Computed values

WC run on L10 iron palladium (P4/mmm), no spin (remark: doubtful: it includes the strain energy of another functional's geometry) finished: energy relative to the ferromagnetically initialized state = 719.2 meV per Fe atom
LDA run on CaMn2SbBi (P3m1), -1.6% uniaxial strain along [11-20] finished: volume = 23.3 Å³ per atom
GW (G0W0@PBE) run on layered lithium niobite, -0.5% biaxial strain in the (11-20) plane finished: calculated energy gap = 2.39 eV
PBEsol run on NbW2Si6 (Fmmm), -1% uniaxial strain along [001] finished: D(E) averaged from about 0.2 eV below to about 0.2 eV above EF = 0.272 states/eV per atom, strain energy = 2.023 meV/atom, σ (uniaxial, tension positive) = -4.517 GPa
PBE run on α-gallium phosphate, -1% biaxial strain in the (0001) plane finished: effective mass of electrons = 0.51 m_0
PW91 run on Ag3Cu3Al2 (Pm) finished: D(E) averaged from about 0.2 eV below to about 0.2 eV above EF = 0.320 states/eV per atom
MACE-MPA-0 (machine-learned potential) run on BiInAsSb (R3m) finished: formation energy = 0.06 eV per atom
r2SCAN+D3(BJ)-ATM run on TaNbS5 (P1) finished: formation energy = -0.93 eV per atom
MACE-MPA-0 (machine-learned potential) run on Co2GePd2Si5 (P4mm) (remark: doubtful: it relaxed to a cell whose proportions differ from the given one's by over 8%) finished: volume = 13.3 Å³ per atom
Stillinger-Weber (force field) run on ordered Cd0.25Zn0.75S (P3m1) finished: C44 = 25.83 GPa
r2SCAN+rVV10 run on NbWSe4 (P-6m2), -3% uniaxial strain along [1-100] finished: strain averaged over the two transverse directions = 0.687 %
PBE run on PtBi4 (P4/nbm), +5.4% shear strain between [110] and [001] finished: strain energy = 0.870 meV/atom, σ_shear = 0.251 GPa
PBE run on Y2Sc3AlN6 (C2/m) finished: bulk modulus = 183 GPa
PBEsol run on Pd3TeO6 (R3) finished: lowest zone-center optical phonon frequency (negative if imaginary) = 94.16 1/cm
vdW-DF-C09 run on BiNbTe4 (P2_1/m) finished: formation energy = -0.17 eV per atom
WC run on A7 antimony, +2.25% biaxial strain in the (0001) plane finished: volume = 31.0 Å³ per atom [measured: unstrained Sb (R-3m): volume = 29.99 Å³/atom (78 K, diffraction)]
PBE run on Fe4Ni (C2/m) finished: volume = 11.6 Å³ per atom
r2SCAN run on TiNb2Mo5 (Cm), -1.6% biaxial strain in the (001) plane finished: lattice constant a = 9.419 Å, b-axis lattice constant = 4.434 Å, lattice parameter c = 6.452 Å, volumetric mass density = 9.297 g/cm³, mean distance to the closest neighbouring atom = 2.709 Å, smallest first-neighbour distance of niobium = 2.693 Å
PBE+U run on Cs3Fe2F7 (I4/mmm) finished: formation energy = -2.80 eV per atom
Tersoff (force field) run on GeSi5 (I-4m2), -0.75% biaxial strain in the (001) plane finished: volume = 20.3 Å³ per atom
LDA run on SrSc2B2O7 (R32), on the lattice of BaSc2B2O7 finished: calculated direct band gap = 4.386 eV
r2SCAN+D3(BJ) run on beryllium (P4_2/mnm) finished: D(E) averaged from about 0.2 eV below to about 0.2 eV above EF = 0.085 states/eV per atom
HSE06@PBE run on Al3Ta3N8 (Pm), +0.75% biaxial strain in the (001) plane finished: calculated energy gap = 3.30 eV
rigid-ion Morse (force field) run on SnGeSi2O8 (Pmmm) finished: volume = 9.5 Å³ per atom